Calculated properties

zinc-blende MgSe [F-43m] by Meep, on r2SCAN with the gap of HSE06 => wire-grid PER at 193 nm 29.7 dB, wire-grid polarizer transmittance at 193 nm 27 %
tetragonal Ni2Se [P4/nmm, no. 129], start: PBEsol by G0W0 from PBEsol => PBEsol+G0W0 quasiparticle lifetime of electrons 2 eV above the Fermi level 7.1 fs, electron inelastic mean free path at 2 eV (G0W0 on top of PBEsol) 4.5 nm, τh at 2 eV (G₀W₀, PBEsol starting point) 1.2 fs, hole λ_inel (2 eV, G₀W₀ on PBEsol) 0.1 nm, electron inelastic mean free path at 5 eV (G0W0 on top of PBEsol) 1.2 nm
Sc2SiSe [R-3m] by r²SCAN => G 49 GPa, E-modulus 121 GPa
L12 MnNi3 by r2SCAN, from the optical spectrum => ħω_p (Drude) 5.88 eV
orthorhombic BaCu(AsO4)F [P212121, no. 19] by Boltzmann equation in r2SCAN+U => proportion of κ_lat due to intermode phonon tunnelling at 300 K (Boltzmann transport, r²SCAN+U) 28.25 %, mean phonon Γ/ω (r2SCAN+U, 300 K) 4.0 %
Ag13Cd3 [Amm2] by r2SCAN+D4 => principal plasma energy ratio ħω_p,mid/ħω_p,max 0.97, solar absorptance of a flat surface 10 %
rhombohedral NbV2C2 [R-3m, no. 166], (01-15)-oriented surface by r²SCAN => surface energy 2.03 J/m^2
rhombohedral CsTe2O6 [R-3m, no. 166] by HSE06 => calculated Eg (direct) 1.55 eV; vs experiment: band gap = 1.36 eV (powder, diffuse reflectance)
rhombohedral Ni2Bi3 [R-3c, no. 167] by r²SCAN (remark: with spin-orbit coupling) => energy relative to competing phases 86 meV/atom
Ba3Zr2O7 [I4/mmm] by harmonic phonons in HSE06 (as a correction to r2SCAN's) => HSE06 rms displacement of Zr along one axis at 298 K 0.058 angstrom, HSE06 Zr-projected mean phonon frequency 234 cm-1
rhombohedral TlAsF6 [R-3, no. 148], (11-20)-oriented surface by r2SCAN+rVV10 => VBM depth below vacuum 8.87 eV
orthorhombic MnRhGe [Pnma, no. 62] by r²SCAN => ΔHf -0.51 eV atom⁻¹